Task: estimate the SCAN result for TiTaNbCo9 [P4mm].
Answer: computed band gap 0.00 eV

Q: What does WC give for Fe₅Co₂Pt₂Ni [P4/mmm] (uniaxially strained by +2% along [110])?
A: The computed band gap is 0.00 eV.

Task: estimate the LDA result for Zr₆C₅N [C2/m] (constrained to the Ti₆C₅N lattice).
Answer: computed band gap 0.00 eV

Q: What does revPBE give for spinel In2ZnO4 [Fd-3m]?
A: The computed band gap is 1.26 eV.

Q: What does PBEsol give for ZrNbN₂ [P-6m2] (ε_biax = +1% in the (0001) plane)?
A: The computed band gap is 0.00 eV.

Task: estimate the HSE06@PBE result for MgHgS₂ [R3m] (ε_biax = -3% in the (0001) plane).
Answer: computed band gap 1.71 eV

Task: estimate the PBE result for InAlN₂ [P-6m2].
Answer: computed band gap 0.65 eV
In experiments on Al0.5In0.5N (alloy, wurtzite, P63mc), the optical gap is 2.56 eV (film, sputtered on sapphire, degenerate n-type 10^20-10^21 cm-3, Burstein-Moss shifted).

Task: estimate the r2SCAN+D4+SOC result for Cs2RbF3 [I4/mmm].
Answer: computed band gap 5.82 eV

Q: What does r²SCAN give for Li₂Pd₂PtSN₈ [C2/m] (applied [010]–[001] shear of +1.5%)?
A: The computed band gap is 0.00 eV.

Task: estimate the GW (G0W0 from PBE) result for Sn₄SSe₃ [Pm].
Answer: computed band gap 0.86 eV
As measured, Sn4SSe3 (alloy, Pnma) has a band gap of 0.99 eV (77 K).

Q: What does HSE06 give for In4Se3S [P3m1]?
A: The computed band gap is 1.00 eV.

Q: What does GW (G0W0 from PBE) give for open-framework Si (Si24) [Cmcm] (at 8 GPa)?
A: The computed band gap is 0.88 eV.
Measurements on Si (Si24, orthorhombic, Cmcm) at ambient pressure find a band gap of 1.3 eV (direct, approximate value).

Task: estimate the PBE result for Na₃CuI₄ [R-3m].
Answer: computed band gap 1.75 eV

Task: estimate the r2SCANh result for SrCaZr₂O₆ [P4/mmm].
Answer: computed band gap 4.71 eV

Task: estimate the HSE06 result for Cu₂In₂SSe₃ [C2] (ε_biax = +4.5% in the (100) plane) (remark: doubtful: the gap is so narrow that the bands may be crossed or inverted).
Answer: computed band gap 0.14 eV
In the lab, CuInS0.5Se1.5 (alloy, I-42d) shows a band gap of 1.0 eV (film, spray pyrolysis).

Task: estimate the PBE result for Fe6GaSn [P4/mmm] (at 10 GPa).
Answer: computed band gap 0.00 eV

Q: What does GW (G0W0 from LDA) give for RbNbO₃ [P4mm] (constrained to the KNbO₃ lattice)?
A: The computed band gap is 2.88 eV.

Task: estimate the GW (G0W0 from LDA) result for 2H-WSe₂ [P6₃/mmc] (2 GPa) (remark: doubtful).
Answer: computed band gap 1.21 eV
When WSe2 (P63/mmc) at ambient pressure is measured, the band gap is 1.25 eV (an indirect gap, at an unstated temperature).

Q: What does GFN1-xTB (tight binding) give for Mo₂SSe₃ [P3m1] (remark: doubtful: it relaxed to a cell whose proportions differ from the given one's by over 8%)?
A: The computed band gap is 0.80 eV.

Task: estimate the HSE06+D3(BJ)-ATM result for HfZrSn2S8 [Pm] (-1% biaxial strain in the (001) plane).
Answer: computed band gap 1.61 eV

Q: What does B3LYP give for YScAlN₃ [Imm2] (ε_biax = -3% in the (010) plane) (remark: doubtful: the step to a band edge, which was taken from another method's bands, may not hold here)?
A: The computed band gap is 1.96 eV.

Q: What does GW (G0W0 from PBE) give for tetragonal PbTiO3 [P4mm]?
A: The computed band gap is 3.60 eV.

Task: estimate the PBEsol result for W₃Mo [P2/m] (applied [001]–[010] shear of +1.5%).
Answer: computed band gap 0.00 eV

Q: What does HSE06 give for Mg₂Zn₂Si₄P₃N₅ [P1] (uniaxially strained by +1% along [100])?
A: The computed band gap is 2.77 eV.

Q: What does rev-vdW-DF2 give for SnCdS₂ [P4mm] (0.5 GPa)?
A: The computed band gap is 0.00 eV.

Task: estimate the HSE06@PBE result for Na₄Br₃Cl [Pm-3m] (ε_biax = -1% in the (001) plane).
Answer: computed band gap 5.62 eV

Q: What does HSE06@PBE give for ZnAl₂P₂I₂ [C2] (ε_biax = +1% in the (001) plane)?
A: The computed band gap is 1.73 eV.

Task: estimate the PBEsol result for HfPtSe₄ [P2/m] (ε_biax = -1% in the (100) plane).
Answer: computed band gap 0.00 eV

Task: estimate the GW (G0W0 from PBE) result for HgO [P3₂21].
Answer: computed band gap 2.23 eV
Measurements on HgO (Pnma) find a band gap of 1.9 eV (powder).

Q: What does HSE06@PBE give for Cd₄SSe₃ [Cm]?
A: The computed band gap is 1.54 eV.

Task: estimate the r2SCAN+D3(BJ) result for AuCu2Sn3 [Cm].
Answer: computed band gap 0.00 eV

Task: estimate the HSE06 result for SnGeSi₂O₈ [Imm2] ((010) in-plane biaxial strain of +2%, no out-of-plane cell relaxation).
Answer: computed band gap 3.92 eV